First-principles data

Q: What does r2SCAN meta-GGA give for AgF (silver fluoride) in F$\bar{4}$3m?
A: The formation energy is -1.00 eV per atom.
Experimentally, AgF (NaCl type, Fm-3m) has a formation enthalpy of -48.5 kcal/mol (298 K).

Task: estimate the r2SCAN meta-GGA result for BiAuO$_3$ (bismuth gold oxide) in Pnma.
Answer: formation energy -0.72 eV per atom

Task: estimate the DFT (PBE) result for Y$_4$ZrGe$_3$ (yttrium zirconium germanide) in P$\bar{3}$1m.
Answer: formation energy -0.81 eV per atom

Task: estimate the r2SCAN meta-GGA result for δ-AlLiO$_2$.
Answer: formation energy -2.94 eV per atom
Measurements on AlLiO2 (γ, P41212) find a formation enthalpy of -1188.7 kJ/mol (298.15 K, solution calorimetry).

Task: estimate the r2SCAN meta-GGA result for O$_2$SSm$_2$ in P$\bar{3}$m1.
Answer: formation energy -3.45 eV per atom
In the lab, it shows a formation enthalpy of -1747 kJ/mol (powder, average of compiled experimental values).

Q: What does r²SCAN+rVV10 give for CaCdI$_4$ (calcium cadmium iodide) in P2/m?
A: The formation energy is -1.27 eV per atom.

Task: estimate the r2SCAN meta-GGA result for V2O5 in Pna21.
Answer: formation energy -2.44 eV per atom
Measurements on V2O5 (Pmmn) find a formation enthalpy of -1600 kJ/mol (298 K).

Task: estimate the r²SCAN+rVV10 result for Y$_2$BiThO$_4$ (yttrium bismuth thorium oxide) in P4/mmm.
Answer: formation energy -3.44 eV per atom

Task: estimate the r²SCAN+rVV10 result for PSbSe$_3$ in R3m.
Answer: formation energy -0.06 eV per atom

Q: What does r²SCAN+rVV10 give for K2TiNiH6 in P-3m1 (no spin)?
A: The formation energy is -0.14 eV per atom.

Task: estimate the r²SCAN+rVV10 result for F$_2$K$_2$O$_2$Ti in Imm2.
Answer: formation energy -3.14 eV per atom

Task: estimate the DFT (PBE) result for TaRhPt2 in Pmmn.
Answer: formation energy -0.70 eV per atom

Task: estimate the r2SCAN meta-GGA result for BHf$_2$N in R$\bar{3}$m.
Answer: formation energy -1.37 eV per atom

Task: estimate the r²SCAN+rVV10 result for LiSbP2Se6 in P21.
Answer: formation energy -0.37 eV per atom

Q: What does r2SCAN meta-GGA give for NaAlS$_2$ (sodium aluminum sulfide) in I$\bar{4}$2d?
A: The formation energy is -1.42 eV per atom.

Task: estimate the r²SCAN+rVV10 result for HIY in R$\bar{3}$m.
Answer: formation energy -1.20 eV per atom

Task: estimate the r2SCAN meta-GGA result for RbPb$_4$Bi$_3$ intermetallic in R$\bar{3}$m.
Answer: formation energy -0.07 eV per atom

Task: estimate the r²SCAN+rVV10 result for LiNbNi2Bi2 in I-42d.
Answer: formation energy -0.24 eV per atom

Task: estimate the HSE06+D3 result for rocksalt SSr.
Answer: formation energy -2.48 eV per atom
Experimentally, it has a formation enthalpy of -452.3 kJ/mol (298 K).

Task: estimate the r²SCAN+rVV10 result for PdPtSe$_4$ (palladium platinum selenide) in C2/m.
Answer: formation energy -0.38 eV per atom

Task: estimate the r²SCAN+rVV10 result for TeO2 in P21.
Answer: formation energy -1.10 eV per atom
When TeO2 (P41212) is measured, the formation enthalpy is -77.69 kcal/mol (298 K).

Q: What does r²SCAN+rVV10 give for B$_4$F$_3$N$_3$ in P$\bar{6}$2m?
A: The formation energy is -2.03 eV per atom.

Q: What does r²SCAN+D4 give for F$_4$INbO$_2$ in C2?
A: The formation energy is -2.31 eV per atom.

Q: What does DFT (PBEsol) give for Sr$_3$Ca intermetallic in Pm$\bar{3}$m?
A: The formation energy is 0.01 eV per atom.

Q: What does r2SCAN meta-GGA give for Ca$_8$Pd$_7$ intermetallic in Pm$\bar{3}$m?
A: The formation energy is -0.63 eV per atom.

Q: What does rev-vdW-DF2 give for Cl$_3$FSn in P6$_3$/m?
A: The formation energy is -1.42 eV per atom.

Task: estimate the HSE06+D3 result for chalcopyrite CuGaS$_2$ in I$\bar{4}$2d.
Answer: formation energy -0.73 eV per atom

Task: estimate the r2SCAN meta-GGA result for Ti2CdC in P63/mmc.
Answer: formation energy -0.63 eV per atom

Task: estimate the r²SCAN+rVV10 result for At$_3$H$_3$PtRb$_2$ in P31m.
Answer: formation energy -0.66 eV per atom

Q: What does r2SCAN meta-GGA give for K$_3$O$_7$PW in C2/m?
A: The formation energy is -2.44 eV per atom.

Q: What does optB86b-vdW give for ClI$_3$Te$_4$ in Pm?
A: The formation energy is -0.16 eV per atom.

Q: What does r2SCAN meta-GGA give for Cs2S in Fm-3m?
A: The formation energy is -1.23 eV per atom.
As measured, Cs2S (Pnma) has a formation enthalpy of -339.7 kJ/mol, or -1.174 eV/atom (298 K).